DFT results

## Zr-Pt-Ni-Pd compound ZrPtNiPd3 (R3m)
SevenNet-l3i5 (machine-learned potential) results
average volume per atom: 16.0 Å³ per atom

## scandium niobium arsenide ScNbAs (Fmmm)
r2SCAN results
calculated electronic band gap: 0.00 eV

## Zn2SiO4 phase II
PBEsol results
lattice constant a: 7.019 Å
c: 6.427 Å
measured: a = 7.007, c = 6.464 Å (diffraction structure refinement)

## strontium rhodium nickel antimonide Sr2Rh4NiSb3 (P-4m2), neutral Va_Sr, 30-atom host supercell, chemical potentials taken from the elemental phases
PET-OMat-S (machine-learned potential) results
formation energy: 3.15 eV